MACE-MPA-0 (machine-learned potential) gives YAgS$_2$ (P2/m, no. 10) a volume of 23.9 Å³ per atom.
DFT-PBEsol predicts that ordered CdS$_{0.75}$Te$_{0.25}$ (P3m1, no. 156) has a volume of 26.9 Å³ per atom.
SCAN+rVV10 gives FeGa$_2$Te$_4$ (P-42m, no. 111) (remark: not the ground state) a volume of 29.9 Å³ per atom.
PET-MAD-S 1.6 (machine-learned potential) gives CdHgZn$_6$S$_8$ (P3m1, no. 156) a min. optical phonon freq. at Γ (imag. as negative) of 18.15 cm⁻¹, an average lattice thermal conductivity at 300 K of 3.305 W m⁻¹ K⁻¹, an in-plane (⊥ c) lattice thermal conductivity at 300 K of 4.355 W m⁻¹ K⁻¹, a lattice thermal conductivity in the c direction at 300 K of 1.205 W m⁻¹ K⁻¹ and a Tr(κ$_L$)/3 at 300 K with zero isotopic mass variance of 3.438 W m⁻¹ K⁻¹.
In experiments on HfSi (Pnma) at ambient pressure, the volume is 16.97 Å³/atom (diffraction). r²SCAN+SOC gives FeB-type HfSi (Pnma, no. 62) (under an applied pressure of 7.5 GPa) a volume of 16.2 Å³ per atom.
PET-OMat-S+D3(BJ) (machine-learned potential) predicts that AgHSe (Aem2, no. 39) has a min. optical phonon freq. at Γ (imag. as negative) of 45.33 cm⁻¹.
DFT (LDA) gives Nb$_2$TiMo (C2/m, no. 12) an electronic DOS in a window of about ±0.2 eV centered on the Fermi energy of 1.263 states/eV per atom and an average Fermi velocity of 4.492 10⁵ m/s.
hybrid DFT (HSE06) gives Li$_2$HfF$_6$ (P-31m, no. 162) a calculated VBM–CBM gap of 9.93 eV.
DFT (LDA) gives YCrF$_6$ (Fm-3m, no. 225) (remark: doubtful) an electron effective mass m* of 1.36 mₑ.
DFT (r2SCAN) predicts that KNaSrSn (F-43m, no. 216) has a formation energy of -0.38 eV/atom.
DFT (r2SCAN) predicts that Li$_5$Pd (P-62m, no. 189) has a lattice parameter along the a axis of 4.951 Å, a c-axis length of 4.546 Å, a crystal density of 2.429 g/cm3 and an average nearest-neighbor distance ⟨d$_{NN}$⟩ of 2.714 Å.
hybrid DFT (HSE06) gives MgZn$_2$In$_2$Se$_6$ (P1, no. 1) (-1% biaxial strain parallel to (100)) a longest Zn bond length in the first coordination shell of 2.556 Å and a strain perpendicular to the (100) plane of 0.813 %.